crystal & symmetry & system & theory & remark & ω$_{max}$(Γ) [cm-1] & expt. \\
\hline
anatase-type SnO2 & I41/amd & - & PBEsol & without LO-TO splitting & 722 & SnO2 (rutile, P42/mnm): highest zone-centre phonon 776 cm⁻¹ (single crystal, B2g, Raman) \\
cubic CdTe & - & - & PET-OMAD-S+D3(BJ) (machine-learned potential) & without LO-TO splitting & 154 & highest zone-centre phonon 141 cm⁻¹ (Raman scattering) \\
EuGe2-type CaSi$_2$ & - & - & r2SCAN & without LO-TO splitting & 438 & CaSi2 (layered Zintl phase, R-3m): highest zone-centre phonon 415 cm⁻¹ (powder, Raman spectroscopy) \\
MgPbSSe & P3m1, no. 156 & - & LDA & without LO-TO splitting & 333 & - \\
TlAlCO & P6$_3$mc, no. 186 & - & PBEsol & without LO-TO splitting & 708 & - \\
ErCoMnSi$_2$ & I$\bar{4}$m2, no. 119 & - & SevenNet-0 (machine-learned potential) & not the ground state; without LO-TO splitting & 361 & - \\
ThB$_6$ & Pm$\bar{3}$m, no. 221 & +0.8% isotropic strain within the (001) plane & r2SCAN & without LO-TO splitting & 1299 & - \\
RuGa & Pm$\bar{3}$m, no. 221 & at the lattice parameters of RuSi & PBEsol & without LO-TO splitting & 269 & - \\
antiperovskite Ti$_3$InN & - & - & vdW-DF-cx & without LO-TO splitting & 592 & - \\
B$_2$NP & R3m, no. 160 & -2.4% isotropic strain within the (0001) plane & GFN1-xTB (tight binding) & without LO-TO splitting & 978 & - \\
PbSi$_2$C$_3$ & Imm2, no. 44 & +2.4% strain along [010], no Poisson relaxation & PBE & without LO-TO splitting & 772 & - \\
PbSiAs$_2$ & R3m, no. 160 & -0.75% isotropic strain within the (0001) plane & PBE+D3(BJ) & without LO-TO splitting & 432 & - \\
LuGa3 & Pm-3m & +3% uniaxial strain along [111] & PBE & without LO-TO splitting & 175 & - \\
L12 LaPd$_3$ & - & - & r2SCAN & without LO-TO splitting & 151 & - \\
Sc$_3$Al$_2$GaN$_6$ & R3, no. 146 & - & PBE & without LO-TO splitting & 660 & - \\
SrMgCuP$_2$ & P3m1, no. 156 & - & PBE & without LO-TO splitting & 365 & - \\
B2 RuSi & - & - & PET-MAD-S 1.6 (machine-learned potential) & without LO-TO splitting & 246 & - \\
ordered Cs$_{0.5}$K$_{0.5}$F & P4/mmm, no. 123 & at the lattice parameters of CsRbF$_2$ & PBE+D3 & without LO-TO splitting & 182 & - \\
YAg2 & P6/mmm & - & MACE-MPA-0 (machine-learned potential) & without LO-TO splitting & 158 & - \\
cristobalite-like BAsO$_4$ & - & - & PBE & without LO-TO splitting & 925 & - \\
rock-salt BaSe & - & - & PBE & without LO-TO splitting & 100 & highest zone-centre phonon 100 cm⁻¹ (infrared reflection TO mode) \\
ThGa$_2$ & P6/mmm, no. 191 & -0.75% isotropic strain within the (0001) plane & r2SCAN & without LO-TO splitting & 275 & - \\
NiAs-type MnSe & - & - & PET-OMat-S (machine-learned potential) & without LO-TO splitting & 185 & - \\
Pb$_2$ZrTiO$_6$ & P4mm, no. 99 & - & PBEsol & without LO-TO splitting & 786 & - \\